First-principles data

trigonal BiHgCsF6 in P312; PBEsol (remark: without LO-TO splitting); top optical phonon 406 cm⁻¹
orthorhombic FeTiO3 in Amm2; HSEsol; net moment 0.80 μB per atom
tetragonal CdBeSe2 in P-4m2; r2SCAN; highest zone-centre vibration of the computed cell 487.5 cm⁻¹
monoclinic Ag2PtNiO4 in P2/m, uniaxial strain ∥ [010]: +1.5%; BEEF-vdW; calculated band gap 0.23 eV
CsRbLiSb in P21/m; r2SCAN+rVV10; mean electron mass 0.21 electron masses
hexagonal GaAgZr in P-6m2, lattice fixed to that of ZrAgAl; HSE06; density of states within about 0.2 eV of the Fermi level 0.454 states/eV per atom; mean Fermi velocity 5.069 10⁵ m/s
orthorhombic Ag2O3 in Fdd2, uniaxial strain ∥ [001]: +1.5%; HSE06; calculated band gap 1.98 eV
monoclinic Mn2As2O7 in C2/m; r2SCAN (remark: not the ground state; without LO-TO splitting); top optical phonon 955 cm⁻¹
orthorhombic Zn2CuMgO4 in Pmm2; HSE06; largest spin moment on one atom 0.717 μB
brookite (TiO2), uniaxial strain ∥ [001]: -0.8%; GFN1-xTB (tight binding); volume 9.6 Å³ per atom [lab value: unstrained TiO2 (Pbca): volume 10.72 Å³/atom (diffraction)]
tetragonal Al3Pd2Nb in P4/mmm; r2SCAN+SOC; density of states within about 0.2 eV of the Fermi level 0.302 states/eV per atom
BeMg2Zn2Te5 in R3m, +2.4% uniaxial strain along [1-100]; r2SCAN; volume 29.7 Å³ per atom